{"formula": "MoSSe", "sg": "#58", "case": "nanosheet, 1 layer thick", "xc": "r2SCAN+D3(BJ)", "calculated Eg^dir [eV]": 1.679}
{"formula": "In2F3", "sg": "C2/m", "case": "(010) surface, 6.5 Å film", "xc": "DFT (r2SCAN)", "calculated Eg^dir [eV]": 1.677}
{"formula": "Bi2Ca2Sr2S(100) slab", "sg": "#139", "case": "5.2 Å thin film", "xc": "DFT (r2SCAN)", "calculated Eg^dir [eV]": 1.445}
{"formula": "Al3InP3As(010) slab", "sg": "#8", "case": "9.9 Å thin film", "xc": "N12-SX", "calculated Eg^dir [eV]": 1.869}
{"formula": "BaRhO6I", "sg": "P312", "case": "(11-20) surface, 5.2 Å film", "xc": "DFT (r2SCAN)", "calculated Eg^dir [eV]": 1.147}
{"formula": "ordered Sc0.5In0.5N(010) slab", "sg": "#26", "case": "6.1 Å thin film", "xc": "HISS", "calculated Eg^dir [eV]": 3.253}
{"formula": "SnZrS4", "sg": "#12", "case": "nanosheet, 2L", "xc": "HSE06+D3(BJ)", "calculated Eg^dir [eV]": 2.296, "harmonic average of the effective mass of holes over crystal directions [m_0]": 0.362}
{"formula": "CdLiCsO2", "sg": "#2", "xc": "r2SCAN+D4", "calculated Eg^dir [eV]": 2.131}
{"formula": "KAsF6(11-20) slab", "sg": "#166", "case": "15.0 Å thin film", "xc": "HISS", "calculated Eg^dir [eV]": 9.406}
{"formula": "CsLaSTe", "sg": "R3m", "case": "(11-20) surface, 11.2 Å film", "xc": "HISS", "calculated Eg^dir [eV]": 2.608}
{"formula": "Pt3SnS2Se6", "sg": "#6", "xc": "MS-B86bl", "calculated Eg^dir [eV]": 1.009}
{"formula": "Ga2AlN2P", "sg": "Imm2", "case": "(100) surface, 5.1 Å film", "xc": "hybrid DFT (HSE06)", "calculated Eg^dir [eV]": 2.464}
{"formula": "In3AsSSe2(100) slab", "sg": "#31", "case": "8.2 Å thin film", "xc": "hybrid DFT (HSE06)", "calculated Eg^dir [eV]": 1.949}
{"formula": "InSc2N3(010) slab", "sg": "#15", "case": "14.4 Å thin film", "xc": "HISS", "calculated Eg^dir [eV]": 1.862}
{"formula": "Zn5S2SeTe2", "sg": "I-4m2", "case": "(100) surface, 6.1 Å film", "xc": "HISS", "calculated Eg^dir [eV]": 2.500}
{"formula": "Hf2ZrSnS8", "sg": "Pm", "xc": "rev-vdW-DF2", "calculated Eg^dir [eV]": 1.070}
{"formula": "SnHfS4", "sg": "#11", "case": "nanosheet, 2L", "xc": "r2SCAN+D3(BJ)", "calculated Eg^dir [eV]": 2.001}
{"formula": "cubic diamond (C)", "case": "(111) slab, 4.1 Å film with H-terminated surfaces", "xc": "hybrid DFT (HSE06)", "calculated Eg^dir [eV]": 3.886, "observed": "bulk C (diamond, Fd-3m): smallest direct gap = 7.5 eV (approximate)"}
{"formula": "MgHgTe2", "sg": "Pmn21", "case": "(100) surface, 6.9 Å film", "xc": "hybrid DFT (HSE06)", "calculated Eg^dir [eV]": 2.222}
{"formula": "Al2CuAgSe4(100) slab", "sg": "#121", "case": "11.2 Å thin film", "xc": "hybrid DFT (HSE06)", "calculated Eg^dir [eV]": 1.678}
{"formula": "PtSrBa(110) slab", "sg": "#216", "case": "10.5 Å thin film", "xc": "r2SCAN+SOC", "remark": "doubtful: the gap is so narrow that the bands may be crossed or inverted", "calculated Eg^dir [eV]": 0.132}
{"formula": "ilmenite-type ZnSnO3", "sg": "R-3", "case": "(0001) surface, 18.7 Å film", "xc": "HSE06@PBE", "calculated Eg^dir [eV]": 3.544, "observed": "bulk ZnSnO3 (R-3): band gap = 3.7 eV (powder, optical absorption)"}
{"formula": "HfSn4SSe9", "sg": "Cm", "case": "sheet, 2 layers", "xc": "HSE06+D3", "calculated Eg^dir [eV]": 1.461}
{"formula": "2H-CuYO2(11-20) slab", "case": "3.5 Å thin film", "xc": "hybrid DFT (HSE06)", "calculated Eg^dir [eV]": 3.794}
{"formula": "Al4InP4As", "sg": "#160", "xc": "DFT (r2SCAN)", "calculated Eg^dir [eV]": 2.479}
{"formula": "Ti2CeO6(10-11) slab", "sg": "#162", "case": "13.0 Å thin film", "xc": "r2SCAN+rVV10", "calculated Eg^dir [eV]": 1.853, "observed": "bulk Ti2CeO6 (C2/m): band gap = 2.7 eV"}
{"formula": "ZnCaP(001) slab", "sg": "#12", "case": "12.5 Å thin film", "xc": "DFT (r2SCAN)", "calculated Eg^dir [eV]": 1.191}
{"formula": "ordered Cs0.2Rb0.8Br", "sg": "#139", "xc": "hybrid DFT (HSE06)", "calculated Eg^dir [eV]": 5.353}
{"formula": "CeCs2Cl6(0001) slab", "sg": "#164", "case": "12.0 Å thin film", "xc": "N12-SX", "calculated Eg^dir [eV]": 4.063}
{"formula": "InSbGeTe4", "sg": "#160", "xc": "HSEsol", "calculated Eg^dir [eV]": 0.991}
{"formula": "ordered InP0.4As0.6", "sg": "#5", "xc": "HISS", "calculated Eg^dir [eV]": 1.081, "observed": "InP0.4As0.6 (alloy, F-43m): band gap = 0.79 eV (film, 77 K, photoluminescence)"}
{"formula": "PdBaO3(010) slab", "sg": "#12", "case": "8.4 Å thin film", "xc": "hybrid DFT (HSE06)", "calculated Eg^dir [eV]": 2.917}